Computed values

We ran r2SCAN+SOC on a Cl atom occupying a Se lattice site (site 1 of 3) in BiAg3Se4 (No. 31) (1 in 16) and found that its electronic density of states near the Fermi level (within about 0.4 eV) is 0.484 states/eV per atom. We ran rVV10 on a Se atom occupying a S lattice site in BSF (No. 11) (1 in 16) and found that its ΔE_sub is 0.81 eV. When Ca2Ni2GaC (Immm) is calculated with HISS, the electronic density of states near the Fermi level (within about 0.4 eV) is 0.272 states/eV per atom. We ran mBEEF on neutral O at an interstitial site in RuTa11 (No. 12) (24-atom cell) and found that its electronic density of states near the Fermi level (within about 0.4 eV) is 0.874 states/eV per atom. We ran PBEsol on Si substituting for Pt in Pt3Al (Pm-3m) (4.17% Si) and found that its electronic density of states near the Fermi level (within about 0.4 eV) is 0.403 states/eV per atom. We ran r2SCAN+SOC on a neutral H interstitial in SrPtAu11 (P-1) (26-atom cell) and found that its electronic density of states near the Fermi level (within about 0.4 eV) is 0.261 states/eV per atom. When an arsenopyrite-type FeAsSe(010) slab (8.7 Å film) is calculated with HLE16, the work function Φ is 5.73 eV. We ran PET-MAD-S 1.6 (machine-learned potential) on an As atom occupying a Se lattice site (site 1 of 2) in Zn5SSe2Te2 (No. 8) (1 in 6) and found that its ΔE_sub is 1.58 eV. When NiPt2Ti3Ge3 (No. 44) is calculated with PBEsol, the volume is 16.4 Å3/atom. We ran PBEsol on a Fe2SrNAs(100) slab (No. 63) (5.8 Å film) and found that its net magnetization is 0.26 μ_B/atom. When an Au atom occupying a Pt lattice site in Pt2CoHf (No. 123) (6.25% Au) is calculated with r2SCAN, the electronic density of states near the Fermi level (within about 0.4 eV) is 0.370 states/eV per atom, the spin polarization near EF is -63.96 %, the M_tot per cell is 6.464 Bohr magnetons and the max. atomic spin moment ms is 1.154 Bohr magnetons. We ran SevenNet-0+D3(BJ) (machine-learned potential) on an AgCaF4(001) slab (No. 88) (10.1 Å film) and found that its surface energy γ is 0.49 J/m2. In the lab, undoped TiS3 (P21/m) shows a band gap of 0.9 eV (77 K, photocurrent spectroscopy). When a Fe atom occupying a Ti lattice site in titanium trisulfide (No. 11) (1 in 8) is calculated with HSE06, the calculated largest energy gap near the Fermi level is 1.342 eV and the calculated ε(lowest unoccupied) − ε(highest occupied) is 1.342 eV. We ran rVV10 on a S atom occupying a Te lattice site (site 6 of 6) in In2BiSbTe6 (No. 8) (1 in 18) and found that its calculated ε(lowest unoccupied) − ε(highest occupied) is 0.035 eV. Measurements on FeCo2Si (Fm-3m) find an ordered moment of 2.6 μB (L2_1 full Heusler, for Fe, 300 K, XMCD at L2). We ran rev-vdW-DF2 on Heusler FeCo2Si and found that its electronic density of states near the Fermi level (within about 0.4 eV) is 1.164 states/eV per atom, its spin polarization near EF is -67.03 % and its max. atomic spin moment ms is 2.665 Bohr magnetons. We ran vdW-DF2 on a S atom occupying an O lattice site (site 2 of 4) in SnCd2Si2O8 (No. 12) (1 in 16) (remark: doubtful: it includes the strain energy of another functional's geometry) and found that its ΔE_sub is 3.33 eV. We ran HSE06 on SnZr3O8 (No. 121) and found that its ρ is 6.382 g/cm^3, its average nearest-neighbor distance is 2.031 angstrom, its lattice parameter along the a axis is 5.078 angstrom, its lattice parameter c is 10.50 angstrom, its average nearest-neighbor distance around Zr (CN = 4) is 2.092 angstrom and its average nearest-neighbor distance around Sn (CN = 4) is 1.968 angstrom. We ran HSE06 on a (010) film of lead dioxide (about 15 Å thick) and found that its calculated VBM–CBM gap is 1.03 eV. When a GaCu2Mn(110) slab (No. 225) (4.1 Å film) is calculated with PBEsol, the work function Φ is 4.56 eV. We ran PET-OMAD-S (machine-learned potential) on a Sn2Al2La3(010) slab (No. 71) (11.4 Å film) and found that its surface energy γ is 0.84 J/m2. When an InY3S(100) slab (No. 63) (3.9 Å film) is calculated with r2SCAN, the work function Φ is 2.81 eV. We ran PBEsol on the (100) surface of InGa4P5 (I-4m2) (5.9 Å film) and found that its electron affinity χ is 5.03 eV. We ran vdW-DF2 on Ti4RhPd (P4/mmm) and found that its electronic density of states near the Fermi level (within about 0.4 eV) is 0.762 states/eV per atom. We ran LDA on Pd3ScYMg (No. 139) and found that its formation energy from the elements is -0.82 eV/atom. We ran HISS on GaSnInTe3 (No. 42) and found that its volume is 29.0 Å3/atom. We ran r2SCAN on La2RuPt3P4 (P-4m2) and found that its lattice parameter along the a axis is 4.252 angstrom and its lattice parameter c is 9.747 angstrom. We ran HSE06 on an AlGaSSe2(010) slab (No. 9) (17.2 Å film) and found that its surface energy γ is 0.33 J/m2. We ran PBEsol on Ge substituting for Co in C15 TiCo2 (Fd-3m) (1 in 16) and found that its electronic density of states near the Fermi level (within about 0.4 eV) is 1.361 states/eV per atom. We ran HSEsol on a neutral P vacancy defect (5-fold site) in Cu4Sr2GeP3 (No. 115) (40-atom cell) and found that its electronic density of states near the Fermi level (within about 0.4 eV) is 0.206 states/eV per atom. When a neutral U vacancy defect in beta-CdUO4 (24-atom cell) is calculated with PBEsol+SOC (remark: doubtful: the moment doesn't fit the electron count, so bands are partly filled on this k-mesh), the calculated largest energy gap near the Fermi level is 0.773 eV and the calculated ε(lowest unoccupied) − ε(highest occupied) is 0.000 eV. When a neutral F vacancy defect (site 1 of 2) in BiRb2CsF6 (No. 146) (40-atom cell) is calculated with LDA, the calculated largest energy gap near the Fermi level is 2.709 eV and the calculated ε(lowest unoccupied) − ε(highest occupied) is 0.594 eV. When a Sb atom occupying a Ge lattice site in NiZr4Ge (No. 97) (1 in 4) is calculated with r2SCAN, the ΔE_sub is 0.33 eV.